Os₂RbO₆ (Fd3̄m), pH: 7 | a Pourbaix diagram (r2SCAN, with tabulated energies of ions and oxides) | driving force to decompose in water at pH 7 and 1.23 V 0.18 eV per atom | share of its atoms other than O and H that dissolve or leave as gas at pH 7 and 1.23 V 100 % | volume of the solids with oxygen that it turns into at pH 7 and 1.23 V, over its own 0.0
Sc₂BC₂ (I4/mmm), pH: 7 | a Pourbaix diagram (r2SCAN, with tabulated energies of ions and oxides) | driving force to decompose in water at pH 7 and 1.23 V 6.17 eV per atom | share of its atoms other than O and H that dissolve or leave as gas at pH 7 and 1.23 V 60 % | volume of the solids with oxygen that it turns into at pH 7 and 1.23 V, over its own 1.0